Benchmark for C6H8KN5O2 (C2/c)

Volume. Calculations give 10.57 Å³/atom with r2SCAN+rVV10. Experiment gives 11.26 Å³/atom (298 K, diffraction).